Simulation summary

NaYNi4Si2 (P-6m2); LDA; volume 15.5 A^3/atom
CaFe₂HfO₆ (R32); MACE-MPA-0 (machine-learned potential); volume 11.4 A^3/atom
Mg5Se2Te3 (R3m); PBE; volume 31.3 A^3/atom
hcp Cu (P63/mmc); r²SCAN; volume 11.5 A^3/atom; vs experiment: Cu (Fm-3m): volume 11.83 Å³/atom (diffraction)
In4PAs3 (Pmm2); GFN1-xTB (tight binding); volume 27.7 A^3/atom
ordered NbW₀.₅Mo₀.₅ (Pmm2), (001) in-plane biaxial strain of +2%; PBE; volume 17.2 A^3/atom
CsCl-type iron monosilicide; LDA; volume 10.0 A^3/atom
cubic strontium titanate (Pm3̄m); AM05; volume 11.9 A^3/atom; vs experiment: volume 11.91 Å³/atom (diffraction)
ordered Mg₀.₁₂₅Zn₀.₈₇₅O (Cm); PET-OMat-S+D3(BJ) (machine-learned potential); volume 12.1 A^3/atom
SrVB₃O₇ (Cmme); PBE+U; volume 9.5 A^3/atom
NbW₂MoS₅Te₃ (Pm), (001) in-plane biaxial strain of -3%; r2SCAN+D3(BJ); volume 20.1 A^3/atom
ZrPbS (P4/nmm), (001) in-plane biaxial strain of -4.5%; PBEsol; volume 20.0 A^3/atom
A-type lutetium oxide; PBE; volume 13.0 A^3/atom; vs experiment: Lu2O3 (I213): volume 13.94 Å³/atom (diffraction)
CdCl2 (R-3m); LDA; volume 22.2 A^3/atom; vs experiment: volume 24.94 Å³/atom (diffraction)
CuRu₂P₂I₂ (F4̄3m); PET-MAD-S 1.6 (machine-learned potential); volume 22.0 A^3/atom
TaNb₂P₃ (I4/mmm); PET-OMAD-S (machine-learned potential); volume 16.0 A^3/atom
CaGa5 (F-43m); PBEsol; volume 19.6 A^3/atom
HfZr₂S₆ (P3̄m1), (0001) in-plane biaxial strain of -3%; LDA; volume 17.7 A^3/atom
ordered CdSe₀.₃₇₅Te₀.₆₂₅ (Pm), Pm site ordering, fraction of unlike pairs = 33%; bond-order (force field); volume 31.5 A^3/atom
AlBN₂ (R3m), (0001) in-plane biaxial strain of -1%; PBEsol; volume 8.1 A^3/atom
B2 nickel monoaluminide (Pm3̄m); PET-MAD-S 1.6 (machine-learned potential); volume 11.7 A^3/atom; vs experiment: volume 11.96 Å³/atom (diffraction)
antiperovskite Sc₃AlC; PBEsol; volume 17.9 A^3/atom
TiAl (titanium aluminide) (P3̄m1); PBEsol; volume 16.4 A^3/atom
InNb₂AsS₄ (P3̄m1); PET-OMat-S (machine-learned potential); volume 20.5 A^3/atom